* monoclinic K1 Na2 O1 P1 S3 (Cm, monoclinic), under an applied pressure of 1 GPa: HSE06 hybrid DFT theoretical band gap 4.36 eV
* orthorhombic Ge1 O8 Ti1 Zr2 (Cmm2, orthorhombic), at the lattice parameters of HfZr2TiO8: evGW0@r²SCAN theoretical band gap 3.97 eV
* rhombohedral Cs1 F2 K1 (R-3m, rhombohedral): HSE06 hybrid DFT theoretical band gap 7.61 eV
* BaCaSe6 (Amm2): HSE06 hybrid DFT theoretical band gap 1.01 eV
* Ti2GaAl (Fm-3m): WC theoretical band gap 0.00 eV
* tetragonal Al1 P1 (P4_2/mnm, tetragonal), at the lattice parameters of AlAs: evGW@r²SCAN theoretical band gap 2.81 eV; vs measured: unstrained Al1 P1 (zincblende, F-43m): band gap 2.45 eV (298 K, indirect)
* Cu3PSe4 (P-43m): HSE03 theoretical band gap 0.00 eV; vs measured: Cu3PSe4 (Pmn21): band gap 1.35 eV (optical band gap)
* monoclinic Ag3 In1 Sc2 Se6 (C2/m, monoclinic): DFT (PBEsol) theoretical band gap 0.81 eV
* monoclinic Cl2 O2 Pb2 Zn1 (C2/m, monoclinic): DFT-LDA theoretical band gap 2.27 eV
* hexagonal Al1 Hf1 Pd2 (P6_3/mmc, hexagonal): HSE06 hybrid DFT theoretical band gap 0.00 eV; vs measured: Al1 Hf1 Pd2 (L2_1, Fm-3m): band gap 0 eV (a metal, no gap)
* Ca4Po3Te (Pm-3m), +2.4% biaxial strain in the (001) plane: DD-r²SCANH theoretical band gap 2.72 eV
* SrNiZnAl2 (I4mm): HISS theoretical band gap 0.00 eV
* triclinic F2 Ni1 O2 (P-1, triclinic), +2.4% [010] uniaxial strain, lateral dimensions fixed: r2SCAN meta-GGA theoretical band gap 0.96 eV
* orthorhombic Hf1 O3 Zn1 (Pnma, orthorhombic): DFT-LDA theoretical band gap 2.92 eV
* HfZr2Co6Sn3 (Immm): HSE06 hybrid DFT theoretical band gap 0.00 eV
* rhombohedral Cs5 Cu1 Sb2 (R-3m, rhombohedral): EV93 theoretical band gap 1.31 eV
* tetragonal Ni2 Re1 Ti3 (P4/mmm, tetragonal), +3% [100] uniaxial strain, lateral dimensions fixed: r2SCAN meta-GGA theoretical band gap 0.00 eV
* orthorhombic Hf1 Sn1 Ti2 (Cmcm, orthorhombic), at the lattice parameters of Ti2TaSn: HSE06 hybrid DFT theoretical band gap 0.00 eV
* orthorhombic Al1 In1 Sc4 (Amm2, orthorhombic): DFT-LDA theoretical band gap 0.00 eV
* cubic inverse perovskite Sr3SiO: DFT (PBEsol) theoretical band gap 0.00 eV; vs measured: Sr3SiO (Pnma): optical gap 0.84 eV (from a Tauc plot for a direct gap, at room temperature, by diffuse reflectance, on a pressed powder)
* trigonal Ni1 Sb2 Zn1 (P-3m1, trigonal), at the lattice parameters of AuNiSb2: HISS theoretical band gap 0.00 eV
* tetragonal Cu3 Ti1 (I4/mmm, tetragonal), at the lattice parameters of TiAl3: r²SCAN-L theoretical band gap 0.00 eV
* orthorhombic Ba1 Bi1 In1 S5 Sr1 (Cmc2_1, orthorhombic): AM05 theoretical band gap 1.54 eV
* tetragonal Au1 Cu1 Hg2 (P4/mmm, tetragonal): DFT (PBEsol) theoretical band gap 0.00 eV
* Hf2WIn (P4/mmm): HSE06 hybrid DFT theoretical band gap 0.00 eV
* orthorhombic Cl4 Cs1 K3 (Cmmm, orthorhombic), +4.5% biaxial strain parallel to (010), zero out-of-plane strain: HSE06 hybrid DFT theoretical band gap 5.94 eV
* tetragonal S1 Te1 Zn2 (P-4m2, tetragonal), uniaxial strain ε = +1.6% along [001]: DD-PBE0 theoretical band gap 1.73 eV; vs measured: unstrained ZnS0.5Te0.5 (alloy): band gap 2.36 eV
* tetragonal Si2 Sn1 (I4_1/amd, tetragonal), ε_biax = -0.8% in the (110) plane: PBEsol0 theoretical band gap 1.12 eV
* orthorhombic Nb1 O4 Sb1 (Cmc2_1, orthorhombic), ε_biax = +0.8% in the (001) plane: HSEsol theoretical band gap 3.24 eV; vs measured: unstrained Nb1 O4 Sb1 (Pna21): band gap 3.1 eV (powder)
* CaMgAu2Zn (F222): WC theoretical band gap 0.00 eV
* Ta3Ni (P4/mmm): DFT (PBEsol) theoretical band gap 0.00 eV
* ScTiRh (P-62m): DFT (PBEsol) theoretical band gap 0.00 eV